| Formula | Space group | System | Functional | Remark | Result | experimental value |
|---|---|---|---|---|---|---|
| tetragonal InTaO$_4$ | P-4m2, no. 115 | - | SevenNet-0 (machine-learned potential) | without LO-TO splitting | highest-frequency Γ mode without LO–TO splitting 640 cm^-1 | InTaO4 (P2/c): highest zone-centre phonon = 829 cm⁻¹ (powder, Raman scattering) |
| SnSi5 | P3m1 | on the lattice of GeSi5 | PET-OMAD-S (machine-learned potential) | - | bulk modulus K 106 GPa | - |
| Ga2InBN4 | P3m1 | - | rev-vdW-DF2 | - | cell volume per atom 10.5 Å^3/atom | - |
| rhombohedral Al$_4$PAs$_2$Sb | R3m, no. 160 | uniaxial [0001] strain of -0.5% | B3LYP | - | calculated band gap 1.73 eV | - |
| orthorhombic Ga$_3$AlAs$_4$ | Amm2, no. 38 | external pressure of 4 GPa | PET-OMat-S (machine-learned potential) | - | lowest Γ-point phonon frequency excluding acoustic modes (imaginary reported as negative) 49.84 cm^-1 | - |
| PtSSe | - | two-dimensional structure | SevenNet-0 (machine-learned potential) | without LO-TO splitting | highest-frequency Γ mode without LO–TO splitting 267 cm^-1 | - |
| monoclinic Ta$_4$HfC$_5$ | C2/m, no. 12 | - | DFT (PBEsol) | - | D$_{calc}$ 14.28 g/cc; average nearest-neighbor distance ⟨d$_{NN}$⟩ 2.221 Å; lattice parameter along the a axis 10.49 Å; b-axis length 3.163 Å; length of lattice vector c 7.751 Å; lattice parameter β (conventional cell) 119.5 ° | - |
| berlinite AlPO$_4$ | - | - | hybrid DFT (HSE06) | - | calculated band gap 7.43 eV | AlPO4 (phase not stated): optical gap = 8.1 eV |
| tetragonal ZrTiO$_4$ | P-4m2, no. 115 | - | DFT (LDA) | - | cell volume per atom 10.1 Å^3/atom | - |
| tetragonal Sr$_2$CaZr$_3$O$_9$ | P4/mmm, no. 123 | external pressure of 4.5 GPa | DFT (PBEsol) | doubtful | hole effective mass m$_h$* harmonically averaged over directions 1.230 m₀ | - |
| orthorhombic ScHO$_2$ | Cmc2$_1$, no. 36 | external pressure of 6 GPa | r2SCAN+rVV10 | - | cell volume per atom 9.8 Å^3/atom | - |
| orthorhombic PtCuAl$_4$ | Cmmm, no. 65 | external pressure of 12 GPa | DFT (PBEsol) | - | density of electronic states g(E) within roughly 0.2 eV on either side of the Fermi level 0.320 states/eV per atom | - |
| cubic LiMg$_2$Pt | Fm-3m, no. 225 | (001) in-plane biaxial strain of +1% | DFT (r2SCAN) | - | density of electronic states g(E) within roughly 0.2 eV on either side of the Fermi level 0.353 states/eV per atom; mean carrier speed at the Fermi energy 8.552 10⁵ m/s; elastic strain energy 0.716 meV atom⁻¹; half-trace of the in-plane stress tensor (compression negative) 0.797 GPa | - |
| tetragonal MoNb$_2$N$_3$ | P4/mmm, no. 123 | - | DFT (r2SCAN) | - | D$_{calc}$ 8.461 g/cc; average nearest-neighbor distance ⟨d$_{NN}$⟩ 2.152 Å; lattice parameter along the a axis 3.095 Å; length of lattice vector c 13.26 Å; average distance from the Mo site to its 6 nearest neighbors 2.213 Å | - |
| cubic ZnSeO$_4$ | F-43m, no. 216 | - | SevenNet-0 (machine-learned potential) | - | lowest Γ-point phonon frequency excluding acoustic modes (imaginary reported as negative) -218.6 cm^-1 | - |
| HfWTi2Si4 | Pm | - | DFT (PBEsol) | - | lattice parameter along the a axis 4.993 Å; b-axis length 3.704 Å; length of lattice vector c 6.437 Å; D$_{calc}$ 7.959 g/cc; average nearest-neighbor distance ⟨d$_{NN}$⟩ 2.484 Å; lattice parameter β (conventional cell) 91.20 ° | - |